Simulation summary

When ordered Cd0.6Hg0.4S0.8Se0.2 [R3m, rhombohedral] is calculated with revPBE+D3(BJ) (remark: without LO-TO splitting), the highest zone-center phonon is 296 cm-1.
We ran PET-MAD-S 1.6 (machine-learned potential) on Cu2GePSb [P4mm, tetragonal] (remark: without LO-TO splitting) and found that its highest zone-center phonon is 241 cm-1.
We ran DFT (PBEsol) on ordered Sn0.5Ge0.5O2 [P2/c, monoclinic] (-1.2% biaxial strain in the (100) plane) (remark: without LO-TO splitting) and found that its highest zone-center phonon is 768 cm-1.
When D022 Al3Nb (+2.25% shear strain between [110] and [001]) is calculated with DFT (PBEsol) (remark: without LO-TO splitting), the highest zone-center phonon is 360 cm-1.
When TiSi2C2Sn [P3m1, trigonal] is calculated with MACE-MPA-0 (machine-learned potential) (remark: without LO-TO splitting), the highest zone-center phonon is 753 cm-1.
We ran DFT (PBEsol) on Cd3SeTe2 [P3m1] (remark: without LO-TO splitting) and found that its highest zone-center phonon is 181 cm-1.
When InGa3Se4 [P3m1] is calculated with r2SCAN+D3(BJ) (remark: without LO-TO splitting), the highest zone-center phonon is 304 cm-1.
We ran CHGNet 0.3.0 (machine-learned potential) on InAsNi2O6 [R3, rhombohedral] (on the lattice of InSbNi2O6) (remark: without LO-TO splitting) and found that its highest zone-center phonon is 603 cm-1.
We ran CHGNet 0.3.0 (machine-learned potential) on Ga2CaP2 [P6_3/mmc, hexagonal] (+1.6% biaxial strain in the (0001) plane) (remark: without LO-TO splitting) and found that its highest zone-center phonon is 201 cm-1.
We ran GFN1-xTB (tight binding) on GaN (+2% biaxial strain in the (0001) plane) (remark: without LO-TO splitting) and found that its highest zone-center phonon is 454 cm-1. In experiments on unstrained GaN (P63mc), the highest zone-centre phonon is 692 cm⁻¹ (300 K, inelastic x-ray scattering).
When In3Co4Au [P-6m2, hexagonal] is calculated with PET-OMat-S (machine-learned potential) (remark: without LO-TO splitting), the highest zone-center phonon is 232 cm-1.
When Ca3PCl3 [Pm-3m] is calculated with PET-OMat-S (machine-learned potential) (remark: without LO-TO splitting), the highest zone-center phonon is 262 cm-1.
We ran DFT (LDA) on PbInSe [R-3m, rhombohedral] (remark: doubtful: it relaxed to a cell whose proportions differ from the given one's by over 8%; without LO-TO splitting) and found that its highest zone-center phonon is 180 cm-1.
When Sr2OF2 [Cmmm, orthorhombic] is calculated with SevenNet-0+D3(BJ) (machine-learned potential) (remark: without LO-TO splitting), the highest zone-center phonon is 486 cm-1.
We ran DFT (LDA) on ordered Sn0.5Ge0.25Si0.25 [P3m1, trigonal] (+1.5% biaxial strain in the (0001) plane) (remark: without LO-TO splitting) and found that its highest zone-center phonon is 342 cm-1.
When SnTiPb2O6 [P4/mmm, tetragonal] is calculated with MACE-MPA-0 (machine-learned potential) (remark: without LO-TO splitting), the highest zone-center phonon is 725 cm-1.